First-principles data

With LDA, we obtain for CdSe (Cmcm) (remark: doubtful: it includes the strain energy of another functional's geometry) an enthalpy of formation of -0.36 eV/atom. Experimentally, CdSe (α, P63mc) has a formation enthalpy of -147.1 kJ/mol, or -0.7623 eV/atom (298.15 K, third-law evaluation, Knudsen effusion vapour pressure).
With PET-OMAD-S+D3(BJ) (machine-learned potential), we obtain for C10H9NO2 (P2_1) (2 GPa) a volume per atom of 8.2 Å³ per atom. In experiments on C10H9NO2 (P21) at ambient pressure, the volume is 9.85 Å³/atom (294 K, diffraction).
Calculations on TiRuRhAl (F-43m) with PET-OMat-S (machine-learned potential) yield a G_VRH of 108.8 GPa, an E_Hill of 276.6 GPa, an elastic constant C11 of 356.9 GPa, an elastic constant C12 of 123.9 GPa, an elastic constant C44 of 103.9 GPa and a VRH Poisson's ratio of 0.271.
Calculations on MnNi2Zn (R-3m) with PBEsol (remark: not the ground state) yield a volume per atom of 11.5 Å³ per atom.
With PBEsol, we obtain for Sr3CuRuO6 (C2/c) a mean bond length between the Ru site and its 6 nearest neighbours of 1.982 Å.
With r²SCAN, we obtain for SrAu3 (R-3m) a density ρ of 11.67 g/cm3, an average nearest-neighbor distance of 2.887 Å, a cell parameter a of 4.693 Å, a cell parameter along the c axis of 15.19 Å and a mean bond length between the Au site and its 6 nearest neighbours of 2.861 Å.
With r²SCAN, we obtain for Sr3TaN3 (Cmcm) an enthalpy of formation of -1.14 eV/atom.
Calculations on Ta7Ni (Im-3m) (+0.75% biaxial strain in the (110) plane) with HSE06 yield a calculated VBM–CBM gap of 0.00 eV.
Calculations on LaNaSeSO8 (P3m1) (at the lattice parameters of LaAgSeSO8) with G0W0+BSE (remark: doubtful) yield an exciton binding energy (lowest direct state) of 2.109 eV, a first bright exciton energy EX of 6.293 eV and an index of refraction at 589 nm (excitons included) of 1.605.
With PBEsol, we obtain for FrLi3S2 (P-3m1) a volume per atom of 32.0 Å³ per atom.
With MEAM (force field), we obtain for CrCo2 (Cm) (8 GPa) a volume per atom of 10.8 Å³ per atom.
With LDA, we obtain for Al2GaPAs2 (Imm2) (sheared by +4.5% between the [100] and [001] axes) a reciprocal of the direction-averaged inverse hole effective mass of 0.232 m0, a strain energy of 7.794 meV atom⁻¹ and a tangential stress of 2.571 GPa.
With HSE06, we obtain for Ag2MnF6 (C2/m) a calculated VBM–CBM gap of 2.71 eV.
Calculations on C24H20ClNO2Te2 (P-1) with r2SCAN+D3(BJ) yield an enthalpy of formation of -0.07 eV/atom.
With PBE0, we obtain for Ga5InP4Sb2 (Pmm2) a calculated direct gap Eg,dir of 1.624 eV.
With rVV10, we obtain for SbSe2 (C2/m) (+1% biaxial strain in the (001) plane) a volume per atom of 28.9 Å³ per atom.